## CrMoSi4C6 (P3m1)
MACE-MPA-0 (machine-learned potential) results
remark: without LO-TO splitting
highest-frequency Γ mode without LO–TO splitting: 717 cm⁻¹

## chalcopyrite silver gallium sulfide (I$\bar{4}$2d)
PET-OMat-S (machine-learned potential) results
atomic volume: 22.1 Å³/atom
measured: volume = 21.30 Å³/atom (diffraction)

## GaNbO4 (I41md)
PBEsol results
mean long-wavelength refractive index: 2.399

## ordered Mg$_{0.75}$Zn$_{0.25}$O (P$\bar{6}$m2), uniaxially strained by +2% along [11$\bar{2}$0]
r2SCANh results
computed E$_{g}$: 3.85 eV

## Co$_{2}$GaBiO$_{6}$ (R3)
r2SCAN results
remark: not the ground state
ρ$_{calc}$: 7.696 g/cc
average nearest-neighbor distance ⟨d$_{NN}$⟩: 1.957 Å
a-axis length: 5.158 Å
c-axis length: 13.84 Å
mean distance d$_{avg}$ of the 6 nearest atoms from the Co site: 2.001 Å

## ordered Rb$_{2}$Se$_{0.5}$Te$_{0.5}$ (R$\bar{3}$m), biaxial ε$_{∥}$ = -3.6%, (11$\bar{2}$0) plane
PBEsol results
ε$_{s}$: 6.0

## Mo4Se5Te3 (P3m1)
r2SCAN+rVV10 results
atomic volume: 22.4 Å³/atom

## Ag$_{2}$CuIn (Pmm2)
MACE-MPA-0 (machine-learned potential) results
remark: doubtful: it relaxed to a cell whose proportions differ from the given one's by over 8%
K$_{0}$: 80 GPa